DFT results

With r2SCAN, we obtain for GaSbSe4 [P-42c] a m_e* of 1.30 m_0. Calculations on rhombohedral ordered GeS₀.₈Te₀.₂ [R-3m, no. 166] with r2SCAN yield a volumetric mass density of 4.903 g/cc, a mean NN distance of 2.739 Å, a unit-cell parameter a of 3.906 Å, a c-axis lattice parameter of 47.60 Å and an average Ge-site bond length (6 nearest neighbors) of 2.759 Å. Calculations on Ba4PbTe5 [I4/mmm] with HSE06 yield a volumetric mass density of 5.517 g/cc, a mean NN distance of 3.412 Å, a unit-cell parameter a of 4.915 Å, a c-axis lattice parameter of 34.75 Å and an average Pb-site bond length (6 nearest neighbors) of 3.432 Å. As measured, LiInO2 (I41/amd) has an optical gap of 4.0 eV (from a Tauc plot, at an unstated temperature, by diffuse reflectance, on a powder). Calculations on rhombohedral LiInO₂ [R-3m, no. 166] with PBEsol0 yield a theoretical energy band gap of 4.57 eV. With MACE-MPA-0 (machine-learned potential), we obtain for hexagonal Mg₆InSn [P-6m2, no. 187] a G_Hill of 15.30 GPa, a polycrystalline Young's modulus (Hill) of 40.71 GPa, a single-crystal elastic constant C11 of 61.07 GPa, a single-crystal elastic constant C12 of 30.30 GPa, a single-crystal elastic constant C13 of 28.17 GPa and a single-crystal elastic constant C33 of 64.09 GPa. Calculations on tetragonal ZrTi₂CuCd₂ [I4/mmm, no. 139] with r2SCAN yield a volumetric mass density of 7.208 g/cc, a mean NN distance of 2.868 Å, a unit-cell parameter a of 4.221 Å, a c-axis lattice parameter of 24.59 Å and an average Cd-site bond length (12 nearest neighbors) of 3.019 Å. Calculations on orthorhombic Al₄Sb₃Se [Pmm2, no. 25] (constrained to the Sc₄Sb₃Se lattice) with LDA yield a theoretical energy band gap of 0.00 eV. Calculations on trigonal ordered Ga₀.₂₅Al₀.₇₅As [P3m1, no. 156] with PET-OMAD-S (machine-learned potential) yield a frequency of the lowest Γ-point optical mode (negative values denote imaginary frequencies) of 49.37 cm-1.